Computed values

According to MACE-MPA-0 (machine-learned potential), Ni2CuAg3 (Amm2, orthorhombic) has a formation energy from the elements of 0.19 eV per atom.
According to HSE03, a (10-10)-oriented surface of TlBiTe2 (R-3m, rhombohedral) (7.9-Å-thick slab) (remark: doubtful: the step to a band edge, which was taken from another method's bands, may not hold here) has a theoretical minimum direct energy gap of 0.397 eV.
According to DFT (PBEsol), beta-Ti3Au (Pm-3n, cubic) has an average DOS within approximately ±0.4 eV of the Fermi level of 1.085 states/eV per atom.
In experiments on GaSe (phase not stated), the electron affinity is 3.35 eV. At the DFT-LDA level, a sheet of delta-GaSe (P63mc) (1 layer) shows an electron affinity (EA) of 4.11 eV.
According to DFT (PBEsol), TaWCN (Cm, monoclinic) has an average bond length from N to its 6 closest atoms of 2.208 Å and an average bond length from C to its 6 closest atoms of 2.206 Å.
Measurements on LaScO3 (Pnma) find a volume of 13.31 Å³/atom (diffraction). At the DFT (PBEsol) level, orthorhombic LaScO3 (Pnma) shows a mean atomic volume of 13.1 A^3/atom.
According to DFT (PBEsol), a (010)-oriented surface of CaZrCo4Si4 (C2/m, monoclinic) (7.6-Å-thick slab) has a mean nearest-neighbour distance of 2.337 Å, a film thickness (nucleus to nucleus) of 6.128 Å and a shortest interatomic contact of 2.177 Å.
At the DFT (PBEsol) level, a (100)-oriented surface of Cd2SSe (P4/nmm, tetragonal) (4.0-Å-thick slab) shows an ionisation energy of 5.13 eV.